First-principles data

Hg1 Pb1 S2 (space group R3m, no. 160) was studied in r2SCAN+rVV10, where its formation energy from the elements equals -0.39 eV per atom.
distrontium germanide (space group P6₃/mmc, no. 194) was studied in GGA-PBEsol, where its formation energy from the elements equals -0.50 eV per atom.
Within GGA-PBEsol, Nb1 Sc1 Sn4 (space group F222, no. 22) is found to have a formation energy from the elements of -0.35 eV per atom.
Within LAK, L12 PtCu₃ is found to have a formation energy from the elements of -0.20 eV per atom. In the lab, PtCu3 (Pm-3m) shows a formation enthalpy of -43.19 kJ/mol (powder, direct synthesis calorimetry).
Within PET-OMat-S (machine-learned potential), Al8 Co1 Lu2 (space group P4/mmm, no. 123) is found to have a formation energy from the elements of -0.43 eV per atom.
Pb3 Si2 Sn3 (space group P3m1, no. 156) was studied in GGA-PBE, where its formation energy from the elements equals 0.30 eV per atom.
TiPdTe4 (space group P2/m) was studied in LDA (remark: doubtful: it includes the strain energy of another functional's geometry), where its formation energy from the elements equals -0.39 eV per atom.
Within PBE+D3(BJ), C6 Si5 Sn1 (space group R3, no. 146) (remark: doubtful: it includes the strain energy of another functional's geometry) is found to have a formation energy from the elements of -0.07 eV per atom.
Within MACE-MPA-0 (machine-learned potential), PdAg4Cd2In (space group R-3m) is found to have a formation energy from the elements of -0.08 eV per atom.
N1 W1 Zr1 (space group Cm, no. 8) was studied in PET-MAD-S 1.6 (machine-learned potential), where its formation energy from the elements equals -0.82 eV per atom.
Within PBE+D3, ordered Ga₀.₅Al₀.₅P (space group P3m1, no. 156) is found to have a formation energy from the elements of -0.57 eV per atom.
Within r²SCAN, S9 Se1 Sn4 V1 (space group P3m1, no. 156) (remark: doubtful: it includes the strain energy of another functional's geometry) is found to have a formation energy from the elements of -0.55 eV per atom.
Within LDA, ordered Sc₀.₅In₀.₅N (space group R3̄m, no. 166) (remark: doubtful: it includes the strain energy of another functional's geometry) is found to have a formation energy from the elements of -1.12 eV per atom.
Pb2SSe (space group P4/nmm) was studied in r²SCAN (remark: doubtful: it includes the strain energy of another functional's geometry), where its formation energy from the elements equals -0.67 eV per atom.
ordered HgTe₀.₂₅Se₀.₇₅ (space group P4̄3m, no. 215) was studied in PET-OMAD-S (machine-learned potential), where its formation energy from the elements equals -0.18 eV per atom.
Pb1 S1 Sn1 Te1 (space group Pmn2₁, no. 31) was studied in rev-vdW-DF2, where its formation energy from the elements equals -0.42 eV per atom.